Simulation summary

Q: What does PET-MAD-S 1.6 (machine-learned potential) give for LiRhS2 (space group P-3m1)?
A: The stiffness matrix element C44 is 33.62 GPa, the VRH Poisson's ratio is 0.275, the longitudinal wave velocity of the polycrystalline aggregate is 5.411 km s⁻¹, the S-wave velocity of the polycrystalline material is 3.013 km s⁻¹ and the Debye temperature from elastic constants is 399.1 K.

Q: What does evGW@r2SCAN give for Ba2OTe (space group P4/nmm)?
A: The calculated minimum direct band gap is 3.251 eV.
As measured, it has a band gap of 2.93 eV (single crystal, optical absorption edge).

Q: What does r²SCAN give for KSePTe (space group Cc)?
A: The formation energy is -0.49 eV/atom.

Task: estimate the MACE-MPA-0 (machine-learned potential) result for MgSbSe2I (space group C2/m).
Answer: Hill shear modulus 16.62 GPa, Hill-averaged Young's modulus 40.71 GPa, VRH Poisson's ratio 0.225, longitudinal wave velocity of the polycrystalline aggregate 3.074 km s⁻¹, S-wave velocity of the polycrystalline material 1.832 km s⁻¹ and Debye temperature from elastic constants 196.8 K

Task: estimate the rVV10 result for CuAu-ordered CuAlSe2 (-1.6% uniaxial deformation along [110]) (remark: without LO-TO splitting).
Answer: maximum zone-center phonon frequency (no LO-TO splitting) 354 1/cm

Q: What does PBEsol+DMFT give for HfRu2Ge (space group Fm-3m)?
A: The largest paramagnetic-state d-shell local moment at long times is 0.000 μB and the highest instantaneous on-site magnetic moment of the d electrons is 1.433 μB.

Task: estimate the HSE06+D3(BJ) result for VTe2 (space group P63mc).
Answer: calculated bandgap 0.00 eV

Task: estimate the r²SCAN result for B3N2P (space group I-4m2) (-0.75% isotropic strain within the (110) plane).
Answer: V/N 7.6 Å^3/atom

Q: What does HSE06 give for BaFeO3 (space group Pm-3m) (-1.5% isotropic strain within the (001) plane)?
A: The N(E) within ~0.2 eV of EF is 0.088 states/eV per atom, the spin polarization around the Fermi energy is 100 %, the largest atomic spin magnetic moment is 3.686 μB, the strain energy is 4.835 meV/atom and the average in-plane normal stress (+ tensile, − compressive) is -4.268 GPa.

Q: What does r²SCAN give for TaMoN (space group P4/nmm)?
A: The cell parameter a is 3.076 angstrom, the cell parameter along the c axis is 7.821 angstrom, the volumetric mass density is 13.06 g/cm3 and the average distance from each atom to its closest neighbor is 2.194 angstrom.
When TaMoN (P4/nmm) is measured, a = 3.081, c = 7.8 Å (diffraction).

Task: estimate the r²SCAN result for Ga2Al3P4As (space group Imm2).
Answer: cell parameter a 3.896 angstrom, unit-cell parameter b 3.896 angstrom, cell parameter along the c axis 27.52 angstrom, volumetric mass density 3.333 g/cm3, average distance from each atom to its closest neighbor 2.379 angstrom and smallest first-neighbour distance of arsenic 2.431 angstrom

Task: estimate the SevenNet-l3i5 (machine-learned potential) result for YNi2Zn3 (space group P6/mmm).
Answer: stiffness matrix element C44 53.11 GPa, VRH Poisson's ratio 0.339, longitudinal wave velocity of the polycrystalline aggregate 5.087 km s⁻¹, S-wave velocity of the polycrystalline material 2.513 km s⁻¹ and Debye temperature from elastic constants 335.2 K